First-principles data

Task: estimate the DFT-LDA result for Ta4As3P5 in P1, No. 1.
Answer: volume 16.1 Å³ per atom

Task: estimate the vdW-DF-cx result for ScSe in P63mc, No. 186.
Answer: volume 26.2 Å³ per atom
Experimentally, ScSe (Fm-3m) has a volume of 20.09 Å³/atom (diffraction).

Task: estimate the r²SCAN result for Sc3Rh2In3 in P-62m, No. 189.
Answer: phonon-limited resistivity at 300 K 26.2 μΩ cm

Q: What does r²SCAN give for BeZn3SeTe2S in Pmm2, No. 25?
A: The static dielectric constant is 9.7.

Task: estimate the vdW-DF2 result for La2C2P4ClF in Pm, No. 6.
Answer: hole mass (harmonic mean over directions) 0.390 m_e

Q: What does rMS-RPBEl give for Pd3Cu in Pmmm?
A: The calculated band gap is 0.00 eV.

Q: What does optPBE-vdW give for Fe2CoPt6Ni3 in C2/m, No. 12?
A: The volume is 13.8 Å³ per atom.

Task: estimate the PET-MAD-S 1.6 (machine-learned potential) result for Ag2ZnSnS4 in Pc, No. 7.
Answer: volume 23.1 Å³ per atom